When Li5NaS6 (R32) is calculated with r2SCAN meta-GGA, the calculated density is 1.934 g/cm³, the mean nearest-neighbor separation is 2.364 angstrom, the unit-cell edge length a is 7.028 angstrom, the unit-cell edge length c is 15.06 angstrom and the mean first-shell distance at the S site is 2.148 angstrom.
When β-quartz SiO2 (+2.4% uniaxial strain along [0001], other dimensions held) is calculated with GW (G0W0 from PBE), the computed minimum vertical band gap is 8.786 eV. Experiment gives unstrained SiO2 (P42/mnm) an optical gap of 8.75 eV (single crystal, 290 K, optical absorption threshold).
We ran GAM on GdOH (R-3m) and found that its cell volume per atom is 14 Å3/atom.
We ran PET-OMat-S (machine-learned potential) on CuAuMn2N (P4/mmm) and found that its cell volume per atom is 12 Å3/atom.